| crystal | space group | case | method | volume [A^3/atom] | experiment |
|---|---|---|---|---|---|
| La4CuZn | P4/mmm | - | HSE06 hybrid DFT | 30.8 | - |
| Cd2S2SnTe | P3m1, trigonal | - | r2SCAN meta-GGA | 31.4 | - |
| TiAu2 | I4/mmm | +1.2% biaxial strain in the (100) plane | DFT (PBEsol) | 16.5 | unstrained TiAu2 (I4/mmm): volume 16.74 Å³/atom (diffraction) |
| AgBa2CuGe6 | Amm2, orthorhombic | - | r2SCAN meta-GGA | 22.1 | - |
| Bi2Pd | Cmce, orthorhombic | - | DFT (PBEsol) | 25.0 | Bi2Pd (I4/mmm): volume 24.46 Å³/atom (diffraction) |
| AsO2S4Sb3 | Cm, monoclinic | - | rVV10 | 22.1 | - |
| inverse spinel dicadmium stannate | Imma, orthorhombic | - | PET-OMat-S (machine-learned potential) | 14.7 | Cd2SnO4 (Pbam): volume 12.51 Å³/atom (diffraction) |
| AlGaNP | P3m1, trigonal | -1.5% uniaxial strain along [11-20] | DFT (PBEsol) | 15.0 | - |